According to hybrid DFT (HSE06), Pd4CdMgCa4 (space group C2/m) has a formation enthalpy of -0.7 eV per atom.
According to optB86b-vdW, Cd2Zn2SeTe3 (space group R3m) (remark: doubtful: it includes the strain energy of another functional's geometry) has a formation enthalpy of -0.4 eV per atom.
According to SevenNet-l3i5 (machine-learned potential), Lu3RhNi2 (space group P4/mmm) has a formation enthalpy of -0.7 eV per atom.
At the PET-OMat-S (machine-learned potential) level, HfGe2 (space group Fddd) shows a formation enthalpy of -0.4 eV per atom.
At the SCAN+rVV10 level, Zn4Mg3S5Se2 (space group R3m) (remark: doubtful: the cell isn't fully relaxed) shows a formation enthalpy of -1.2 eV per atom.
At the hybrid DFT (HSE06) level, MgSb2O6 (magnesium antimonate) (space group P-31m) (remark: doubtful: two programs disagree under PBEsol) shows a formation enthalpy of -1.7 eV per atom. In the lab, MgSb2O6 (P42/mnm) shows a formation enthalpy of -1733 kJ/mol, or -1.996 eV per atom (at 298 K, from the Gibbs energy and entropy).
At the DFT (r2SCAN) level, Co4Sb3AsS4 (space group P1) shows a formation enthalpy of -0.4 eV per atom.
According to RPA@r2SCAN, Ti2AlSi (space group P4/mmm) has a formation enthalpy of -0.5 eV per atom.
At the SevenNet-l3i5 (machine-learned potential) level, Ir2PtZn4 (space group Cmmm) shows a formation enthalpy of -0.3 eV per atom.
According to r2SCAN-L, CaPb4Se3S2 (space group Cm) (remark: doubtful: it includes the strain energy of another functional's geometry) has a formation enthalpy of -1.0 eV per atom.
At the DFT-PBEsol level, AuNiO2 (space group R-3m) shows a formation enthalpy of -0.6 eV per atom.
At the DFT (r2SCAN) level, AlAg2Cu2 (space group I4/mmm) shows a formation enthalpy of -0.1 eV per atom.
At the PET-OMat-S (machine-learned potential) level, La2CuZn (space group Pmm2) shows a formation enthalpy of -0.2 eV per atom.
According to SCAN, PtScLiSi (space group F-43m) (remark: doubtful: it includes the strain energy of another functional's geometry) has a formation enthalpy of -1.1 eV per atom.
According to DFT-PBEsol, W2P3 (space group P-6m2) has a formation enthalpy of -0.5 eV per atom.
At the LAK level, TiTa2AlC2 (space group P63/mmc) shows a formation enthalpy of -0.8 eV per atom.